{"compound": "tetragonal Ge2Ni2Th", "space_group": "#139", "method": "SevenNet-l3i5 (machine-learned potential)", "remark": "without LO-TO splitting", "highest Γ-point phonon frequency [cm⁻¹]": 229}
{"compound": "rhombohedral AlCr2O6V", "space_group": "#146", "system": "+1% biaxial strain in the (0001) plane", "method": "PW91", "remark": "not the ground state", "highest spin magnetic moment among all atomic sites [μB]": 2.905}
{"compound": "CdHgZn2S4", "space_group": "P3m1", "method": "r²SCAN", "electron effective mass [m_e]": 0.14}
{"compound": "orthorhombic NbSe4V", "space_group": "#65", "system": "+1% biaxial strain in the (001) plane", "method": "GGA-PBEsol", "unit-cell edge length a [Å]": 8.757, "lattice parameter b [Å]": 8.821, "lattice parameter c [Å]": 3.331, "ρ [g/cm³]": 5.934, "average nearest-neighbor distance [Å]": 2.469, "shortest V–X distance (X in the first shell) [Å]": 2.422}
{"compound": "trigonal Ni2Pt", "space_group": "#164", "method": "GGA-PBEsol", "DOS within ~0.2 eV of E_F [states/eV per atom]": 1.581, "mean carrier speed at the Fermi energy [10⁵ m/s]": 2.821, "spin polarization near the Fermi level [%]": -74.38, "highest spin magnetic moment among all atomic sites [μB]": 0.714, "orientationally averaged unscreened plasma frequency [eV]": 6.851, "in-plane Drude plasma frequency [eV]": 7.061}
{"compound": "tetragonal HfO4Si", "space_group": "#109", "method": "GGA-PBEsol", "E_form [eV per atom]": -3.06, "lab value": "HfO4Si (I41/amd): formation enthalpy = -2050 kJ/mol, or -3.542 eV/atom (powder, 298 K, drop solution calorimetry)"}
{"compound": "rhombohedral AlBiO3", "space_group": "#155", "method": "GLLB-SC", "electron effective mass [m_e]": 0.67}
{"compound": "trigonal AlInN2", "space_group": "#156", "system": "-4.5% uniaxial strain along [0001]", "method": "GGA-PBEsol", "unit-cell edge length a [Å]": 3.352, "lattice parameter c [Å]": 5.204, "ρ [g/cm³]": 5.571, "average nearest-neighbor distance [Å]": 1.938, "shortest N–X distance (X in the first shell) [Å]": 1.842, "longest center-to-vertex distance in the N coordination polyhedron [Å]": 2.143}